Simulation summary

MACE-MPA-0 (machine-learned potential) predicts that AgNbO3 (space group P4/mbm) has a volume of 12.7 Å³/atom. As measured, AgNbO3 (Pbcm) has a volume of 12.15 Å³/atom (292 K, diffraction).